First-principles data

PET-OMAD-S (machine-learned potential) run on Mg2CdIn2SiO8 in Cm, -1.6% biaxial strain in the (001) plane finished: energy relative to the unstrained cell = 4.239 meV/atom, mean in-plane stress, positive in tension = -3.558 GPa
PET-OMAD-S (machine-learned potential) run on Pt5Pd3Si8 in Pm finished: volume = 15 Å³ per atom
DFT-PBE run on theta-Al2O3 in C2/m, +1.5% biaxial strain in the (001) plane finished: hole mass (harmonic mean over directions) = 4.746 m_e, mean in-plane stress, positive in tension = 5.783 GPa
PET-MAD-S 1.6 (machine-learned potential) run on ZrTiSi4 in Amm2, +1% biaxial strain in the (001) plane finished: volume = 16 Å³ per atom
DFT-PBEsol run on CoNiCu2 in P4mm finished: magnetic moment = 0.5 μB per atom
EAM (force field) run on Fe6Co5Ni in Cmmm, -0.5% biaxial strain in the (001) plane finished: energy relative to the unstrained cell = 0.202 meV/atom, mean in-plane stress, positive in tension = -0.566 GPa
WC run on NiAs-type CrSb in P63/mmc, +2.4% biaxial strain in the (10-10) plane finished: density of states within about 0.2 eV of the Fermi level = 0.525 states/eV per atom, mean Fermi velocity = 4.864 10⁵ m/s, spin polarisation near the Fermi level = 33.98 %, largest spin moment on one atom = 3.054 μB; vs experiment: unstrained CrSb (P63/mmc): ordered moment = 2.7 μB (for Cr, 298 K, neutron diffraction)
DFT (LDA) run on α-nickel(II) sulfide in P63/mmc, +1.2% biaxial strain in the (0001) plane finished: volume = 12 Å³ per atom; vs experiment: unstrained NiS (P63/mmc): volume = 13.60 Å³/atom (diffraction)